Simulation summary

## potassium indium selenide KInSe₂ [I4̄2d]
DD-r²SCANH with spin-orbit coupling results
calculated band gap: 2.94 eV
experiment: KInSe2 (C2/c): optical gap 2.71 eV (at an unstated temperature, from a Tauc plot of absorption, on a film)